Relaxed structures from a DFT study of Pd on Si's site in Si2CN4 (Aea2)

They can include metastable forms and reference structures, such as a clean host or a free molecule. Learned potentials proposed many of the starting structures, and made any amorphous part.

A periodic cell (C12N48PdSi23), relaxed in r2SCAN with forces of up to 0.31 eV/Å left:
84
Lattice="10.9346 0 0 5.4673 -6.963 -7.2743 5.4673 6.963 -7.2743" pbc="T T T"
C 21.269 -0.071 -14.324
C 16.423 0.009 -14.306
N 13.411 1.215 -11.954
N 19.279 -1.219 -11.915
C 13.653 0.036 -11.903
C 19.119 -0.025 -11.856
N 13.87 -1.147 -11.8
N 18.95 1.164 -11.739
Si 13.161 -4.174 -9.718
Si 7.75 -4.138 -9.666
Si 10.475 -2.797 -9.713
Si 15.889 -2.814 -9.661
Si 11.48 2.836 -9.705
Si 16.974 2.808 -9.683
Si 14.22 4.115 -9.682
Si 8.767 4.156 -9.69
N 10.911 -1.185 -9.467
C 10.977 0.018 -9.503
N 11.04 1.222 -9.483
N 16.166 -1.177 -9.364
C 16.413 0.001 -9.404
N 16.65 1.183 -9.376
N 17.156 -3.774 -9.028
N 8.959 -3.125 -8.972
N 11.66 -3.794 -8.949
N 14.384 -3.25 -8.937
N 13.002 3.132 -8.942
N 7.545 3.212 -8.934
N 10.284 3.813 -8.932
N 15.734 3.752 -8.94
Si 11.474 -4.148 -7.27
Si 14.195 -2.875 -7.271
Si 8.796 -2.741 -7.303
Si 13.136 2.765 -7.262
Si 7.72 2.876 -7.26
Si 15.873 4.095 -7.271
Si 10.456 4.162 -7.252
Pd 5.927 -4.539 -7.206
N 8.469 -1.105 -7.08
N 15.4 -5.874 -7.02
N 10.996 -5.749 -7.014
N 13.745 -1.264 -7.016
C 13.616 -0.067 -7.044
C 8.298 0.085 -7.048
N 13.47 1.13 -7.013
N 8.134 1.275 -6.952
N 16.19 5.744 -7.014
N 10.91 5.767 -6.987
N 12.995 -3.856 -6.513
N 7.625 -3.698 -6.541
N 10.305 -3.115 -6.527
N 15.714 -3.055 -6.503
N 11.637 3.148 -6.496
N 6.199 3.209 -6.52
N 14.377 3.706 -6.517
N 8.921 3.869 -6.515
Si 7.695 -4.084 -4.884
Si 6.046 2.843 -4.853
Si 14.227 4.123 -4.853
Si 13.161 -4.177 -4.829
Si 4.947 -2.786 -4.829
Si 10.442 -2.814 -4.836
Si 11.49 2.812 -4.806
Si 8.779 4.198 -4.829
C 5.461 0.03 -4.603
C 10.947 0.003 -4.562
N 5.668 1.215 -4.625
N 5.238 -1.152 -4.519
N 10.819 -1.195 -4.532
N 11.069 1.202 -4.523
N 11.646 -3.798 -4.085
N 6.189 -3.732 -4.102
N 3.443 -3.198 -4.08
N 8.929 -3.189 -4.083
N 13.042 3.125 -4.086
N 7.554 3.213 -4.107
N 4.822 3.804 -4.111
N 10.293 3.83 -4.084
N 7.98 1.138 -2.29
N 2.937 -1.17 -2.182
C 8.178 -0.046 -2.222
N 8.364 -1.234 -2.102
C 2.786 0.02 -2.119
N 2.624 1.213 -1.983

A periodic cell (C12N48PdSi23), relaxed in r2SCAN with forces of up to 0.21 eV/Å left:
84
Lattice="10.9346 0 0 5.4673 -6.963 -7.2743 5.4673 6.963 -7.2743" pbc="T T T"
C 21.301 -0.052 -14.441
C 16.458 -0.001 -14.308
N 13.317 1.204 -12.221
C 13.619 0.05 -12.02
N 19.264 -1.216 -11.862
C 19.14 -0.014 -11.852
N 13.896 -1.104 -11.8
N 19.008 1.184 -11.777
Si 13.169 -4.174 -9.736
Si 7.721 -4.119 -9.651
Si 10.485 -2.816 -9.723
Si 15.862 -2.759 -9.679
Si 11.482 2.82 -9.699
Si 16.986 2.847 -9.685
Si 14.213 4.101 -9.688
Si 8.786 4.203 -9.695
N 10.927 -1.204 -9.49
C 10.986 0 -9.505
N 11.046 1.205 -9.468
N 16.066 -1.106 -9.407
C 16.398 0.051 -9.416
N 16.718 1.213 -9.364
N 11.667 -3.814 -8.957
N 17.156 -3.649 -9.025
N 8.976 -3.157 -8.975
N 14.378 -3.239 -8.947
N 13.005 3.117 -8.937
N 7.546 3.287 -8.936
N 10.29 3.814 -8.935
N 15.731 3.768 -8.941
N 15.443 -5.859 -7.258
Si 11.48 -4.154 -7.274
Si 14.203 -2.879 -7.277
Si 8.819 -2.696 -7.321
Si 13.142 2.763 -7.254
Si 7.721 2.916 -7.266
Si 15.866 4.126 -7.27
Si 10.472 4.161 -7.254
Pd 5.972 -4.51 -7.248
N 8.646 -1.024 -7.214
C 8.373 0.142 -7.113
N 11.015 -5.759 -7.01
N 13.775 -1.26 -7.008
C 13.648 -0.062 -7.027
N 13.509 1.137 -6.985
N 8.129 1.314 -6.964
N 5.275 5.765 -7.002
N 10.965 5.756 -6.998
N 12.999 -3.849 -6.519
N 7.58 -3.52 -6.526
N 10.308 -3.127 -6.531
N 15.712 -3.103 -6.501
N 11.633 3.127 -6.491
N 6.195 3.228 -6.532
N 14.364 3.735 -6.514
N 8.926 3.908 -6.525
Si 7.678 -4.065 -4.923
Si 6.049 2.852 -4.869
Si 13.18 -4.156 -4.834
Si 4.972 -2.783 -4.839
Si 10.434 -2.827 -4.841
Si 11.48 2.808 -4.797
Si 14.222 4.129 -4.842
Si 8.777 4.228 -4.84
C 5.507 0.032 -4.62
N 5.683 1.224 -4.626
N 5.323 -1.157 -4.55
N 10.742 -1.19 -4.539
C 10.905 0.005 -4.549
N 11.056 1.201 -4.491
N 11.663 -3.78 -4.09
N 6.19 -3.747 -4.093
N 3.451 -3.15 -4.088
N 8.934 -3.25 -4.079
N 13.039 3.111 -4.077
N 7.552 3.244 -4.118
N 4.819 3.796 -4.119
N 10.289 3.852 -4.095
N 7.999 1.134 -2.362
C 8.175 -0.052 -2.276
N 3.022 -1.096 -2.19
N 8.338 -1.243 -2.148
C 2.72 0.057 -2.047
N 2.398 1.217 -1.842

A periodic cell (C12N48PdSi23, charge +2), relaxed in r2SCAN with forces of up to 0.10 eV/Å left:
84
Lattice="10.9346 0 0 5.4673 -6.963 -7.2743 5.4673 6.963 -7.2743" pbc="T T T"
C 16.384 0.008 -14.329
C 10.701 -0.104 -14.051
N 13.755 -1.218 -11.887
N 19.266 -1.186 -11.889
C 13.642 -0.019 -11.865
C 19.097 0.01 -11.884
N 13.517 1.178 -11.779
N 18.925 1.202 -11.822
Si 15.815 -2.718 -9.763
Si 13.135 -4.18 -9.734
Si 7.693 -4.14 -9.738
Si 10.437 -2.782 -9.742
Si 11.471 2.838 -9.715
Si 16.977 2.864 -9.741
Si 14.216 4.139 -9.708
Si 8.758 4.196 -9.723
C 10.902 0.032 -9.451
C 16.39 0.061 -9.486
N 16.738 1.207 -9.469
N 10.694 -1.157 -9.4
N 16.022 -1.09 -9.436
N 11.097 1.219 -9.431
N 11.648 -3.742 -8.976
N 17.166 -3.523 -9.047
N 8.941 -3.241 -8.993
N 14.384 -3.247 -8.973
N 12.986 3.188 -8.966
N 7.526 3.263 -8.972
N 15.723 3.74 -8.965
N 10.265 3.833 -8.976
Pd 5.915 -4.405 -7.352
Si 11.472 -4.15 -7.308
Si 8.746 -2.819 -7.332
Si 14.167 -2.803 -7.32
Si 7.697 2.803 -7.318
Si 13.131 2.822 -7.293
Si 15.883 4.042 -7.295
Si 10.41 4.156 -7.287
N 11.063 -5.758 -7.063
N 8.253 -1.237 -7.105
N 13.726 -1.202 -7.104
C 8.179 -0.029 -7.141
C 13.636 0.003 -7.09
N 8.091 1.171 -7.135
N 13.532 1.199 -7.032
N 5.368 5.695 -7.019
N 10.762 5.778 -6.987
N 12.989 -3.797 -6.552
N 10.25 -3.166 -6.557
N 6.176 3.112 -6.551
N 8.894 3.773 -6.554
N 5.023 -5.882 -6.49
N 7.663 -3.915 -6.541
N 15.709 -3.004 -6.545
N 11.624 3.177 -6.543
N 14.367 3.777 -6.548
Si 13.149 -4.127 -4.868
Si 10.394 -2.792 -4.875
Si 6.009 2.811 -4.865
Si 11.472 2.833 -4.867
Si 8.725 4.139 -4.889
Si 14.221 4.164 -4.879
Si 7.689 -4.172 -4.826
Si 4.964 -2.787 -4.836
N 10.724 -1.155 -4.663
C 5.447 0.021 -4.576
C 10.908 0.034 -4.633
N 5.545 1.221 -4.554
N 5.331 -1.178 -4.525
N 11.086 1.224 -4.536
N 6.165 -3.783 -4.125
N 11.636 -3.731 -4.133
N 3.433 -3.152 -4.12
N 8.895 -3.172 -4.109
N 7.538 3.136 -4.133
N 13.024 3.145 -4.136
N 4.818 3.844 -4.147
N 10.26 3.842 -4.146
N 2.94 -1.1 -2.214
C 8.213 -0.018 -2.168
N 8.46 -1.195 -2.117
C 2.583 0.038 -2.117
N 7.972 1.163 -2.145
N 2.208 1.196 -1.956

A periodic cell (C24N96PdSi47, charge +2), relaxed in r2SCAN with forces of up to 0.12 eV/Å left:
168
Lattice="0 -13.9259 0 0 0 -14.5487 10.9346 -6.963 -7.2743" pbc="T T T"
N 10.877 -8.268 -21.552
C 10.784 -7.113 -21.22
N 10.233 -17.003 -21.071
N 10.646 -19.872 -20.858
Si 7.65 -18.107 -19.386
Si 10.41 -16.778 -19.369
Si 8.753 -9.805 -19.408
N 8.43 -8.164 -19.213
C 8.169 -6.987 -19.152
N 10.746 -15.155 -19.066
C 10.928 -13.964 -19.124
N 7.908 -5.815 -19.04
N 7.519 -10.744 -18.66
N 10.268 -10.171 -18.662
N 8.89 -17.16 -18.649
Si 8.729 -16.759 -16.981
Si 7.678 -11.114 -16.986
Si 10.417 -9.797 -16.985
Si 4.964 -9.742 -16.994
Si 5.979 -4.108 -16.977
C 8.189 -13.936 -16.758
N 8.356 -15.129 -16.747
N 8.017 -12.742 -16.713
N 10.766 -8.167 -16.733
N 5.265 -8.114 -16.678
C 5.418 -6.916 -16.719
N 5.552 -5.719 -16.691
N 7.501 -17.709 -16.232
N 10.245 -17.114 -16.233
N 6.171 -10.714 -16.239
N 3.462 -10.187 -16.25
N 8.902 -10.157 -16.239
N 4.788 -3.096 -16.228
Si 7.665 -18.073 -14.562
Si 10.399 -16.739 -14.561
Pd 0.448 -11.427 -14.63
Si 6.006 -11.093 -14.569
Si 3.262 -9.791 -14.586
Si 8.743 -9.777 -14.568
Si 2.237 -4.157 -14.571
Si 4.938 -16.715 -14.539
N 2.765 -8.202 -14.352
C 2.71 -6.993 -14.395
N 2.649 -5.79 -14.395
N 10.752 -15.109 -14.304
C 5.45 -13.901 -14.297
N 5.62 -12.708 -14.304
N 8.367 -8.154 -14.318
C 8.199 -6.961 -14.332
N 8.028 -5.769 -14.287
N 5.268 -15.09 -14.228
N 6.156 -17.693 -13.812
N 8.883 -17.103 -13.816
N 2.183 -10.894 -13.805
N 7.51 -10.728 -13.809
N 4.769 -10.129 -13.811
N 10.251 -10.134 -13.806
N 0.71 -3.878 -13.806
N 3.428 -3.191 -13.796
Si 8.713 -16.729 -12.15
Si 2.214 -11.155 -12.09
Si 7.672 -11.091 -12.133
Si 4.927 -9.781 -12.122
Si 10.402 -9.753 -12.136
Si 0.549 -4.192 -12.116
Si 6.004 -4.145 -12.141
Si 3.27 -2.849 -12.118
C 10.905 -20.851 -11.882
N 2.875 -15.156 -11.851
N 8.291 -15.116 -11.889
C 8.175 -13.915 -11.914
N 8.057 -12.716 -11.876
N 5.279 -8.152 -11.89
N 10.76 -8.121 -11.879
C 5.458 -6.96 -11.911
N 5.635 -5.769 -11.878
C 2.731 -13.962 -11.838
N 2.579 -12.768 -11.77
N 0.167 -5.811 -11.846
N 7.521 -17.721 -11.385
N 10.246 -17.035 -11.398
N 0.7 -10.772 -11.373
N 6.154 -10.74 -11.385
N 3.423 -10.16 -11.368
N 8.89 -10.124 -11.38
N 2.061 -3.827 -11.377
N 4.789 -3.19 -11.377
Si 7.658 -18.103 -9.716
Si 4.942 -16.748 -9.703
Si 10.335 -16.636 -9.734
Si 0.535 -11.12 -9.691
Si 5.998 -11.115 -9.711
Si 3.266 -9.785 -9.692
Si 8.737 -9.798 -9.7
Si 2.218 -4.157 -9.693
C 5.474 -13.932 -9.478
C 10.882 -13.848 -9.467
N 8.015 -5.801 -9.451
C 0.005 -0.011 -9.47
N 5.319 -15.126 -9.45
N 10.501 -14.992 -9.435
N 0.178 -12.746 -9.42
N 5.633 -12.738 -9.447
N 2.893 -8.164 -9.434
N 8.414 -8.174 -9.369
C 2.741 -6.969 -9.448
C 8.209 -6.989 -9.444
N 2.59 -5.774 -9.403
N 6.162 -17.715 -8.953
N 7.516 -10.763 -8.96
N 4.787 -10.145 -8.958
N 0.701 -3.79 -8.954
N 3.428 -3.173 -8.956
N 8.901 -17.174 -8.945
N 2.047 -10.751 -8.947
N 10.252 -10.18 -8.95
Si 8.693 -16.776 -7.28
Si 2.202 -11.097 -7.268
Si 7.658 -11.134 -7.288
Si 10.414 -9.898 -7.271
Si 4.944 -9.784 -7.284
Si 5.986 -4.163 -7.278
Si 0.541 -4.139 -7.275
Si 3.276 -2.801 -7.283
C 8.152 -13.964 -7.061
N 8.258 -15.167 -7.044
N 2.908 -15.104 -7.017
C 2.735 -13.911 -7.032
N 8.032 -12.767 -7.03
N 2.563 -12.719 -6.98
N 5.334 -8.169 -6.999
C -0.001 -6.955 -7.045
C 5.451 -6.971 -7.039
N 0.18 -5.764 -6.997
N 5.566 -5.771 -7.019
N 7.514 -17.776 -6.524
N 6.157 -10.763 -6.535
N 0.686 -10.729 -6.523
N 8.899 -10.198 -6.532
N 3.425 -10.122 -6.533
N 2.057 -3.766 -6.534
N 4.793 -3.161 -6.532
Si 4.944 -16.71 -4.861
Si 0.521 -11.083 -4.851
Si 5.998 -11.089 -4.854
Si 3.275 -9.747 -4.865
Si 2.219 -4.112 -4.859
N 5.323 -15.088 -4.594
C 5.455 -13.892 -4.603
N 2.848 -8.14 -4.563
C 2.724 -6.938 -4.603
N 2.588 -5.74 -4.573
N 0.107 -12.69 -4.542
N 5.577 -12.692 -4.544
N 6.145 -17.682 -4.102
N 2.076 -10.773 -4.126
N 4.8 -10.08 -4.121
N 0.702 -3.744 -4.114
N 3.421 -3.121 -4.106
Si 2.199 -11.068 -2.448
Si 0.578 -4.095 -2.447
Si 3.281 -2.745 -2.437
N 2.896 -15.008 -2.197
N 0.311 -5.742 -2.157
C 2.555 -13.864 -2.096
N 2.186 -12.705 -1.933
N 0.75 -10.46 -1.748
N 2.063 -3.695 -1.675

A periodic cell (C12N48PdSi23, charge +2), relaxed in r2SCAN with forces of up to 0.12 eV/Å left:
84
Lattice="10.9346 0 0 5.4673 -6.963 -7.2743 5.4673 6.963 -7.2743" pbc="T T T"
C 16.445 -0.019 -14.272
N 13.282 1.134 -12.217
C 13.609 -0.016 -12.009
N 19.266 -1.198 -11.873
C 19.177 0.005 -11.881
N 13.9 -1.163 -11.789
N 19.097 1.208 -11.834
Si 13.155 -4.213 -9.706
Si 7.799 -4.135 -9.691
Si 10.496 -2.797 -9.711
Si 15.866 -2.811 -9.699
Si 11.454 2.814 -9.671
Si 16.988 2.787 -9.688
Si 14.205 4.069 -9.678
Si 8.751 4.179 -9.673
N 10.946 -1.199 -9.45
C 10.975 0.006 -9.469
N 16.129 -1.189 -9.364
C 16.419 -0.019 -9.417
N 11.006 1.21 -9.428
N 16.696 1.151 -9.402
N 17.201 -3.703 -9.054
N 8.971 -3.11 -8.96
N 11.656 -3.815 -8.942
N 14.397 -3.285 -8.941
N 12.981 3.112 -8.929
N 7.544 3.205 -8.929
N 15.723 3.698 -8.938
N 10.27 3.826 -8.932
N 16.15 -6.035 -7.969
C 16.14 6.792 -7.416
Pd 5.969 -4.432 -7.252
Si 11.479 -4.183 -7.267
Si 14.168 -2.861 -7.3
Si 8.823 -2.722 -7.305
Si 13.109 2.756 -7.251
Si 7.71 2.871 -7.26
Si 15.837 4.011 -7.27
Si 10.446 4.152 -7.245
N 11.042 -5.778 -6.977
N 13.804 -1.251 -7.033
N 8.488 -1.115 -7.005
C 13.652 -0.055 -7.035
C 8.276 0.072 -7.008
N 13.493 1.136 -6.989
N 8.092 1.256 -6.955
N 10.912 5.742 -6.952
N 16.107 5.681 -6.955
N 12.997 -3.834 -6.512
N 7.563 -3.613 -6.509
N 10.286 -3.171 -6.518
N 15.665 -3.17 -6.465
N 11.607 3.111 -6.495
N 6.184 3.18 -6.508
N 14.347 3.699 -6.499
N 8.903 3.857 -6.518
Si 7.671 -4.149 -4.856
Si 13.176 -4.149 -4.827
Si 10.427 -2.858 -4.827
Si 4.96 -2.798 -4.794
Si 6.029 2.833 -4.831
Si 11.481 2.769 -4.81
Si 8.761 4.158 -4.834
Si 14.216 4.155 -4.84
N 5.42 -1.193 -4.624
C 5.51 0.012 -4.64
N 5.607 1.21 -4.612
N 10.716 -1.226 -4.513
C 10.936 -0.04 -4.536
N 11.152 1.147 -4.494
N 6.168 -3.793 -4.084
N 11.653 -3.817 -4.086
N 8.927 -3.301 -4.068
N 3.433 -3.13 -4.08
N 7.542 3.185 -4.093
N 13.02 3.154 -4.082
N 4.81 3.805 -4.106
N 10.273 3.78 -4.095
N 7.972 1.104 -2.252
C 8.183 -0.081 -2.23
N 8.392 -1.267 -2.149
N 2.886 -1.161 -2.125
C 2.802 0.037 -2.118
N 2.716 1.242 -2.038

A periodic cell (C12N48PdSi23, charge +2), relaxed in r2SCAN:
84
Lattice="10.9346 0 0 5.4673 -6.963 -7.2743 5.4673 6.963 -7.2743" pbc="T T T"
C 16.441 -0.026 -14.291
N 13.27 1.152 -12.245
C 13.6 0.003 -12.031
N 19.235 -1.223 -11.862
C 19.15 -0.018 -11.869
N 13.893 -1.141 -11.804
N 19.068 1.185 -11.817
Si 13.151 -4.205 -9.723
Si 7.75 -4.135 -9.673
Si 10.484 -2.816 -9.716
Si 15.833 -2.766 -9.698
Si 11.453 2.801 -9.686
Si 16.981 2.818 -9.693
Si 14.193 4.073 -9.687
Si 8.766 4.192 -9.689
C 10.969 -0.012 -9.483
N 11.021 1.191 -9.466
N 10.918 -1.216 -9.44
N 16.053 -1.133 -9.383
C 16.402 0.022 -9.417
N 16.739 1.176 -9.384
N 11.649 -3.834 -8.953
N 17.174 -3.631 -9.036
N 8.964 -3.148 -8.966
N 14.37 -3.261 -8.946
N 12.977 3.105 -8.937
N 7.528 3.271 -8.937
N 15.71 3.715 -8.941
N 10.269 3.803 -8.936
N 15.925 -5.965 -7.831
C 16.017 6.833 -7.369
Pd 5.967 -4.409 -7.252
Si 11.466 -4.195 -7.276
Si 14.147 -2.866 -7.299
Si 8.826 -2.713 -7.319
Si 13.105 2.744 -7.257
Si 7.711 2.898 -7.277
Si 15.828 4.031 -7.272
Si 10.45 4.145 -7.252
N 8.495 -1.094 -7.079
C 8.289 0.095 -7.067
N 11.003 -5.784 -6.987
N 13.729 -1.272 -6.999
C 13.626 -0.07 -7.028
N 13.509 1.125 -7.008
N 8.109 1.28 -7.01
N 10.942 5.732 -6.981
N 16.07 5.699 -6.959
N 12.992 -3.87 -6.522
N 7.562 -3.579 -6.514
N 10.29 -3.16 -6.526
N 15.664 -3.128 -6.481
N 11.605 3.1 -6.495
N 6.186 3.201 -6.52
N 14.34 3.691 -6.504
N 8.905 3.876 -6.522
Si 7.664 -4.132 -4.873
Si 13.17 -4.169 -4.832
Si 10.421 -2.852 -4.834
Si 4.953 -2.792 -4.803
Si 6.028 2.843 -4.846
Si 11.465 2.774 -4.807
Si 14.204 4.134 -4.841
Si 8.76 4.18 -4.84
N 5.387 -1.184 -4.603
C 5.51 0.017 -4.642
N 5.639 1.212 -4.632
N 10.703 -1.219 -4.519
C 10.903 -0.03 -4.537
N 11.093 1.161 -4.486
N 6.164 -3.784 -4.095
N 11.65 -3.81 -4.096
N 8.919 -3.296 -4.078
N 3.428 -3.144 -4.09
N 13.015 3.123 -4.076
N 7.537 3.206 -4.107
N 4.802 3.796 -4.111
N 10.272 3.809 -4.095
C 8.166 -0.078 -2.257
N 7.99 1.112 -2.287
N 8.343 -1.268 -2.169
N 3.002 -1.115 -2.181
C 2.753 0.052 -2.08
N 2.491 1.228 -1.91

A periodic cell (C24N96PdSi47, charge -4), relaxed in r2SCAN with forces of up to 0.15 eV/Å left:
168
Lattice="0 -13.9259 0 0 0 -14.5487 10.9346 -6.963 -7.2743" pbc="T T T"
N 10.918 -8.169 -21.704
N 10.155 -16.861 -21.051
C 10.806 -7.119 -20.998
N 10.729 -20.039 -20.372
Si 7.647 -18.111 -19.411
Si 10.367 -16.76 -19.428
Si 8.782 -9.785 -19.406
N 8.381 -8.184 -19.078
C 8.133 -7.004 -19.145
N 7.801 -5.848 -19.125
C 10.873 -13.947 -19.017
N 10.613 -15.115 -18.897
N 10.291 -10.143 -18.65
N 8.88 -17.225 -18.604
N 7.594 -10.793 -18.647
Si 8.715 -16.825 -16.956
Si 7.741 -11.157 -16.973
Si 4.999 -9.846 -16.97
Si 10.437 -9.763 -16.984
Si 5.957 -4.186 -16.989
C 5.492 -7.015 -16.761
N 5.52 -5.805 -16.752
N 8.274 -15.193 -16.708
C 8.217 -13.99 -16.739
N 8.154 -12.781 -16.712
N 5.467 -8.219 -16.712
N 10.796 -8.137 -16.712
N 7.471 -17.786 -16.226
N 10.222 -17.138 -16.172
N 6.234 -10.814 -16.22
N 3.507 -10.208 -16.248
N 8.934 -10.155 -16.219
N 4.757 -3.209 -16.228
Si 4.891 -16.744 -14.563
Si 3.303 -9.858 -14.571
Si 7.608 -18.094 -14.549
Si 10.38 -16.773 -14.487
Si 6.057 -11.111 -14.533
Si 8.774 -9.793 -14.545
Si 2.202 -4.206 -14.537
N 3.009 -8.17 -14.403
N 5.271 -15.115 -14.328
N 10.614 -15.083 -14.324
C 5.48 -13.929 -14.307
C 10.871 -13.91 -14.323
N 8.383 -8.171 -14.285
C 2.816 -6.99 -14.338
C 8.162 -6.985 -14.303
N 7.928 -5.805 -14.259
N 5.707 -12.746 -14.226
N 2.654 -5.791 -14.21
N 6.1 -17.709 -13.8
N 8.812 -17.117 -13.836
N 7.586 -10.781 -13.792
N 4.894 -10.093 -13.811
N 10.285 -10.116 -13.791
N 0.685 -3.875 -13.801
N 3.387 -3.166 -13.807
N 2.248 -10.774 -13.7
Si 8.615 -16.684 -12.182
Si 2.192 -11.095 -12.103
Si 7.72 -11.081 -12.104
Si 4.945 -9.786 -12.123
Si 10.454 -9.736 -12.106
Si 0.544 -4.194 -12.126
Si 5.94 -4.132 -12.123
Si 3.223 -2.773 -12.14
C 10.91 -20.848 -11.989
N 7.993 -15.095 -12.049
N 2.827 -15.092 -11.882
C 8.064 -13.896 -11.942
C 5.422 -6.949 -11.87
C 2.689 -13.891 -11.789
N 8.117 -12.697 -11.784
N 5.319 -8.148 -11.825
N 10.874 -8.135 -11.838
N 0.192 -5.797 -11.775
N 5.519 -5.745 -11.85
N 2.58 -12.707 -11.614
N 10.133 -16.831 -11.499
N 7.457 -17.714 -11.391
N 6.198 -10.727 -11.372
N 8.924 -10.09 -11.375
N 2.055 -3.788 -11.373
N 4.743 -3.132 -11.382
N 0.709 -10.657 -11.324
N 3.467 -10.15 -11.317
Si 7.622 -18.053 -9.705
Si 10.348 -16.87 -9.747
Si 4.902 -16.706 -9.706
Si 0.549 -11.061 -9.681
Si 6.044 -11.072 -9.695
Si 3.294 -9.784 -9.662
Si 8.795 -9.76 -9.685
Si 2.211 -4.132 -9.701
N 5.238 -15.071 -9.455
C 0.035 -13.902 -9.469
C 5.47 -13.889 -9.468
C 8.194 -6.949 -9.461
N 7.901 -5.78 -9.453
N 10.875 -15.254 -9.386
N 0.21 -12.714 -9.41
N 5.699 -12.707 -9.423
N 2.962 -8.133 -9.394
N 8.445 -8.129 -9.427
C 2.78 -6.944 -9.435
N 2.61 -5.748 -9.41
N 6.099 -17.683 -8.958
N 8.807 -17.079 -8.974
N 7.554 -10.715 -8.952
N 2.046 -10.693 -8.883
N 10.273 -10.217 -8.943
N 4.824 -10.131 -8.93
N 0.7 -3.783 -8.946
N 3.393 -3.128 -8.946
Si 8.715 -16.716 -7.272
Si 7.738 -11.103 -7.279
Si 4.996 -9.771 -7.262
Si 10.476 -9.734 -7.276
Si 0.546 -4.139 -7.27
Si 5.965 -4.116 -7.277
Si 3.246 -2.764 -7.268
N 8.003 -15.125 -7.2
Si 2.171 -11.023 -7.183
C 8.073 -13.927 -7.13
C 5.464 -6.94 -7.056
N 2.848 -15.072 -7.006
C 2.707 -13.868 -7.014
N 2.573 -12.675 -6.976
N 8.128 -12.718 -7.012
N 5.429 -8.147 -7.014
N 0.178 -5.761 -7.001
N 5.49 -5.733 -7.047
N 7.477 -17.736 -6.53
N 6.211 -10.756 -6.532
N 3.48 -10.088 -6.527
N 8.934 -10.127 -6.526
N 2.054 -3.767 -6.523
N 4.761 -3.124 -6.52
N 0.695 -10.647 -6.409
N 0.015 -12.697 -4.871
Si 6.081 -11.119 -4.859
Si 4.912 -16.736 -4.832
Si 3.36 -9.782 -4.835
Si 2.199 -4.151 -4.85
C 5.483 -13.929 -4.601
N 5.731 -12.753 -4.617
Si 0.494 -11.035 -4.563
N 3.098 -8.121 -4.569
C 2.829 -6.951 -4.618
N 2.579 -5.77 -4.615
N 5.245 -15.108 -4.529
N 6.126 -17.705 -4.103
N 2.16 -10.71 -4.133
N 4.889 -10.153 -4.111
N 0.684 -3.824 -4.097
N 3.401 -3.183 -4.093
N 0.363 -11.308 -2.634
N 2.866 -12.814 -2.501
Si 2.157 -11.218 -2.402
Si 0.526 -4.247 -2.42
Si 3.224 -2.853 -2.406
C 2.835 -13.995 -2.301
C 0.056 -7.095 -2.182
N 0.179 -5.884 -2.2
N 2.835 -15.192 -2.07
N 2.05 -3.889 -1.679
Pd 0.796 -11.031 -0.59
